With DFT (PBEsol), we obtain for monoclinic Ga2Al3P2As3 (Cm) a hole conductivity effective mass (directional harmonic mean) of 0.253 m₀.
With r2SCAN meta-GGA, we obtain for zincblende gallium monophosphide a bulk modulus B_0 of 88 GPa. When it is measured, the bulk modulus is 91.43 GPa.
With MACE-MPA-0 (machine-learned potential), we obtain for rhombohedral PtRhCo2 (R-3m) (remark: without LO-TO splitting) a highest Γ-point phonon frequency of 228 cm⁻¹.
Calculations on InBNSb (P-6m2) with PBE+D3(BJ) yield a volume of 19.2 Å3/atom.
Calculations on PtCu2 (P-3m1) (+1% biaxial strain in the (0001) plane) with EAM (force field) (remark: without LO-TO splitting) yield a highest Γ-point phonon frequency of 245 cm⁻¹.
With WC, we obtain for trigonal ordered In0.5Al0.5N (P3m1) (uniaxial strain ∥ [0001]: +3%, transverse dimensions constant) a computed smallest valence-to-conduction band gap at the same k-point of 0.444 eV. Experimentally, In0.5Al0.5N (alloy, wurtzite, P63mc) has an optical gap of 2.56 eV (film, sputtered on sapphire, degenerate n-type 10^20-10^21 cm-3, Burstein-Moss shifted).
Calculations on trigonal VHfS2Se2 (P-3m1) with LDA (VWN) yield a mean density of states in a window of roughly ±0.2 eV centred on E_F of 0.413 states/eV per atom, a near-E_F spin polarization of 57.88 % and a largest local spin magnetic moment μ_spin of 1.063 μB.
With DFT (PBEsol), we obtain for rhombohedral ordered Zr0.8Hf0.2O2 (R-3m) a ρ of 7.212 g cm⁻³, a mean nearest-neighbour (NN) spacing of 2.188 Å, a unit cell dimension a of 3.578 Å, a c of 43.82 Å and a Hf-site bond length averaged over the 8 nearest neighbours of 2.185 Å.
With DFT (PBE), we obtain for zinc orthosilicate phase II a volume of 11.7 Å3/atom. Measurements on Zn2SiO4 (R-3) find a volume of 12.52 Å³/atom (diffraction).
Calculations on CsKPtF6 (F-43m) with DFT (PBEsol) yield a bulk modulus B_0 of 17 GPa.
With DFT (PBEsol), we obtain for hexagonal K2Be2AsBi (P-6m2) (remark: doubtful: the gap is so narrow that the bands may be inverted) a conduction-band effective mass of 0.14 m₀.
Calculations on monoclinic Mg2InAl3O8 (Cm) (-2.4% biaxial strain in (100), no Poisson relaxation) with PBEsol+D3(BJ) yield a conduction-band effective mass of 0.36 m₀.
With SevenNet-l3i5 (machine-learned potential), we obtain for CsGaOSe (Pmm2) a volume of 26.1 Å3/atom.
Calculations on orthorhombic SnCaHf2O6 (Amm2) (keeping the SnSrHf2O6 lattice) with r2SCAN meta-GGA yield a mean nearest-neighbour (NN) spacing of 2.065 Å and a Ca-site bond length averaged over the 5 nearest neighbours of 2.509 Å.
With MACE-MPA-0 (machine-learned potential), we obtain for monoclinic Pb6HgZnSe8 (P2/m) (biaxial ε_∥ = -2.4%, (001) plane) a volume of 29.1 Å3/atom.
Calculations on Sr2In2AlPb (P3m1) (+3.6% uniaxial strain along [1-100], other dimensions held) with DFT-LDA yield a mean density of states in a window of roughly ±0.2 eV centred on E_F of 0.492 states/eV per atom, a strain energy of 8.115 meV/atom and a uniaxial stress (tension positive) of 2.294 GPa.
With HSEsol, we obtain for cubic rubidium triiodoplumbate a computed bandgap energy of 1.91 eV.
With MACE-MPA-0+D3(BJ) (machine-learned potential), we obtain for rhombohedral Al5P2As2Sb (R3m) (remark: without LO-TO splitting) a highest Γ-point phonon frequency of 457 cm⁻¹.
Calculations on tetragonal RbCaScN2 (P-4m2) with MACE-MPA-0 (machine-learned potential) yield a frequency of the lowest Γ-point optical mode (negative values denote imaginary frequencies) of -58.26 cm⁻¹.
With DFT (PBE), we obtain for 4H-carborundum a volume of 10.5 Å3/atom. In experiments on SiC (R3m), the volume is 10.33 Å³/atom (diffraction).
With AM05, we obtain for cubic CuIn2 (Fm-3m) a formation energy per atom of 0.04 eV atom⁻¹.
With DFT (PBEsol), we obtain for trigonal ordered Sn0.2Si0.8C (P3m1) (biaxial ε_∥ = +0.8%, (0001) plane) an ε_⊥ (normal to the (0001) plane) of -0.194 %.
With PET-OMAD-S (machine-learned potential), we obtain for CrMoO6 (P4mm) a volume of 13.6 Å3/atom.
Calculations on monoclinic ordered Ge0.75Si0.25 (Cm) (biaxial ε_∥ = +1.5%, (001) plane) with GFN1-xTB (tight binding) yield a strain energy of 4.118 meV/atom and a half-trace of the in-plane stress tensor (compression negative) of 1.803 GPa.